Calculated properties

Formula; Symmetry; Case; Theory; Remark; Result; experiment
In2ScAlN4; Pm; -; GW (G₀W₀@PBE); -; calculated minimum direct energy gap 1.700 eV; -
Sn2InAl3O8; Cm; -; PBEsol+D3; doubtful: it includes the strain energy of another functional's geometry; ΔH_f -2.20 eV atom⁻¹; -
Ge3Si; P3m1; -; PET-OMAD-S (machine-learned potential); -; atomic volume 22.0 Å3/atom; -
monoclinic K2SnCl6; -; -; PBEsol; -; electron band mass 0.74 mₑ; -
VNbO4; P-42_1m; no spin; AM05; doubtful; density of states within about 0.4 eV of the Fermi energy 0.748 states/eV per atom; -
Li2TaNbO6; R-3; -1% biaxial strain in the (0001) plane; PBEsol; -; "a 5.114 angstrom; cell length c 13.83 angstrom; calculated density 6.103 g/cm3; average distance from each atom to its closest neighbor 1.969 angstrom; shortest Li–X distance (X in the first shell) 1.967 angstrom; maximum distance from Li to its first-shell neighbors 1.967 angstrom"; -
GaCu2InO4; P2/m; -; LAK; -; electron band mass 0.48 mₑ; -
ilmenite-type MnSnO3; R-3; +1.5% biaxial strain in the (0001) plane; rigid-ion Morse (force field); -; "elastic strain energy 5.156 meV per atom; avg. in-plane stress (+ = tension) 4.435 GPa"; -
beta-InSe; P6_3/mmc; -0.8% biaxial strain in the (0001) plane; PBE+D3; -; lowest optical phonon frequency at Γ (imaginary shown as negative) 19.88 cm^-1; -
SnGeO4; P-42_1m; -; MACE-MPA-0+D3(BJ) (machine-learned potential); -; lowest optical phonon frequency at Γ (imaginary shown as negative) 118.3 cm^-1; -
SnMoS2Se2; R3m; -; MACE-MPA-0 (machine-learned potential); doubtful: it includes the strain energy of another functional's geometry; ΔH_f -0.31 eV atom⁻¹; -
Mo4S3Se5; Pm; -0.5% uniaxial strain along [100]; HSE06@PBE; -; calculated minimum direct energy gap 1.591 eV; -
InGaP2; P3m1; -; PET-OMat-S+D3(BJ) (machine-learned potential); -; "G_VRH 37.08 GPa; E_VRH 94.67 GPa; elastic stiffness constant C11 119.7 GPa; elastic stiffness constant C12 50.13 GPa; elastic stiffness constant C13 35.09 GPa; elastic stiffness constant C33 157.0 GPa"; -
cubic GeS; Fm-3m; -; PBEsol; -; "calculated density 4.591 g/cm3; average distance from each atom to its closest neighbor 2.665 angstrom; a 5.330 angstrom; mean S-site bond distance (CN = 6) 2.665 angstrom"; GeS (amorphous): density 3.31 g/cm³ (freshly precipitated powder)
Ti2VTa2C5; R-3m; +1.5% biaxial strain in the (0001) plane; r2SCAN; -; atomic volume 10.5 Å3/atom; -
CoNi3Si4; R3; -; AM05; doubtful: it includes the strain energy of another functional's geometry; ΔH_f -0.63 eV atom⁻¹; -
AlBP2; P3m1; +2% biaxial strain in the (0001) plane; HSE06@PBE; -; calculated band gap E_g 1.44 eV; -
ZrPt3Si3Ge; Pm; -; r2SCAN; -; calculated band gap E_g 0.00 eV; -
Be2YN2Cl; P-6m2; -; GLLB-SC; -; calculated minimum direct energy gap 3.244 eV; -
LaCrGe3; P6_3/mmc; +3% uniaxial strain along [11-20]; vdW-DF-cx; -; calculated band gap E_g 0.00 eV; unstrained LaCrGe3 (hexagonal, P63/mmc): band gap 0 eV (metallic, no gap)
rocksalt YSe; -; -; vdW-DF2; -; "electronic DOS g(E_F) 0.608 states/eV per atom; mean Fermi velocity ⟨v_F⟩ 7.196 10⁵ m/s"; -
Sn5SSeTe3; I4mm; -; PET-OMAD-S (machine-learned potential); -; atomic volume 28.7 Å3/atom; -
perovskite TiFeO3; Pnma; -1% biaxial strain in the (100) plane; SevenNet-l3i5 (machine-learned potential); not the ground state; atomic volume 10.2 Å3/atom; unstrained TiFeO3 (R-3): volume 10.53 Å³/atom (diffraction)
TlGaSeTe; P-3m1; -; LDA; -; atomic volume 29.3 Å3/atom; -